Compound & Symmetry & Case & Theory & Remark & Average volume per atom [Å3/atom] & measured \\
\hline
Mg₄La₃Sr & No. 123 & - & PBEsol+U & - & 31.0 & - \\
lead difluoride (PbF₂) & No. 129 & - & PBEsol & - & 15.4 & PbF2 (Fm-3m): volume 18.02 Å³/atom (diffraction) \\
WIn₆O₁₂ & No. 148 & +1.2% uniaxial strain along [0001] & PET-OMAD-S (machine-learned potential) & - & 12.4 & unstrained WIn6O12 (R-3): volume 12.19 Å³/atom (diffraction) \\
LiBrF₆ & No. 166 & - & PBEsol & doubtful & 15.2 & - \\
Pb₄H₆Cl₁₀Si₄ & No. 2 & -3.6% uniaxial strain along [100] & HSE06+D3(BJ) & - & 24.2 & - \\
ZnTe & F-43m & - & LDA & - & 27.1 & volume 28.22 Å³/atom (diffraction) \\
CrBaS₂ & No. 129 & +3% biaxial strain in the (001) plane & LDA & - & 23.3 & - \\
niobium gallium carbide MAX phase & No. 194 & - & PBEsol & - & 14.2 & - \\
TaTiSi & No. 139 & - & PBEsol & - & 16.2 & - \\
CuNi & No. 221 & - & PBEsol & - & 10.8 & - \\
Fe₅Si & No. 189 & +0.5% biaxial strain in the (0001) plane & OFR2 & - & 10.3 & - \\
In₂Zn₂Au₂Sc₃ & No. 8 & - & HSE06 & - & 19.6 & - \\
GaAl₄P₅ & No. 82 & - & PET-MAD-S 1.6 (machine-learned potential) & - & 20.5 & - \\
Hg₄FeHf & No. 216 & - & SevenNet-l3i5 (machine-learned potential) & - & 21.7 & - \\
aluminium diboride (AlB₂) & No. 191 & - & MS1 & - & 8.7 & - \\
In2Te & P63/mmc & - & PBEsol & - & 29.7 & - \\
InGa2Al3As6 & P3m1 & +0.8% uniaxial strain along [11-20] & PBEsol & - & 23.9 & - \\
MoWNbTa & No. 216 & +2.25% uniaxial strain along [001] & LDA & - & 16.2 & - \\
Pd₅Pt₂Fe₃ & No. 123 & - & PBEsol & - & 13.8 & - \\
ilmenite CdSnO3 & R-3 & +1.2% uniaxial strain along [1-100] & PET-MAD-S 1.6 (machine-learned potential) & - & 13.0 & - \\
Cs3RbOI2 & Immm & +1% biaxial strain in the (001) plane & PET-OMat-S (machine-learned potential) & - & 48.2 & - \\
YHCl2 & P63/mmc & -0.5% uniaxial strain along [1-100] & PET-MAD-S 1.6+D3(BJ) (machine-learned potential) & - & 19.6 & - \\
CuAlBaS₃ & No. 63 & - & PBEsol & - & 19.4 & - \\
Au₂InSb & No. 123 & +1% uniaxial strain along [100] & r2SCAN & - & 23.1 & - \\